Simulation summary

Q: What does DFT (LDA) give for LuBS3 (C2/m)?
A: The volume is 16.5 Å3/atom.

Q: What does DFT-r2SCAN give for AlBN2 (Pmn21) (-1% biaxial strain in the (001) plane)?
A: The volume is 7.9 Å3/atom.

Q: What does DFT-PBEsol give for ZnTa4C2P (P-6m2)?
A: The volume is 13.7 Å3/atom.

Q: What does DFT-PBEsol give for Ti3C2 (R3m)?
A: The volume is 11.8 Å3/atom.

Q: What does DFT-r2SCAN give for Zr2HfSiC4 (P3m1) (-0.75% biaxial strain in the (11-20) plane)?
A: The volume is 14.7 Å3/atom.

Q: What does r2SCAN+SOC give for AlGa2Ir3 (P4/mmm)?
A: The volume is 13.7 Å3/atom.

Task: estimate the HISS result for TiNbSi (P-62m).
Answer: volume 15.5 Å3/atom

Q: What does DFT-r2SCAN give for SnAgRh2 (Fm-3m)?
A: The volume is 15.9 Å3/atom.

Q: What does HSE06+D3(BJ) give for ZnN6 (P21/c)?
A: The volume is 13.9 Å3/atom.

Task: estimate the DFT (LDA) result for WAgGa (P4/nmm).
Answer: volume 15.3 Å3/atom

Q: What does SG4 give for cobalt digermanide (Fm-3m)?
A: The volume is 14.5 Å3/atom.

Q: What does DFT-PBEsol give for SnZrO4 (Cmmm)?
A: The volume is 12.4 Å3/atom.

As measured, CdSe (P63mc) has a volume of 28.05 Å³/atom (diffraction).
Q: What does DFT (LDA) give for sphalerite-type cadmium selenide?
A: The volume is 27.2 Å3/atom.

Q: What does MACE-MPA-0 (machine-learned potential) give for BiInS4 (P2/c)?
A: The volume is 25.0 Å3/atom.

Q: What does SevenNet-l3i5 (machine-learned potential) give for InZn3Ca (I4mm)?
A: The volume is 21.3 Å3/atom.

Q: What does MACE-MPA-0 (machine-learned potential) give for SrCoSi (P4/nmm)?
A: The volume is 22.6 Å3/atom.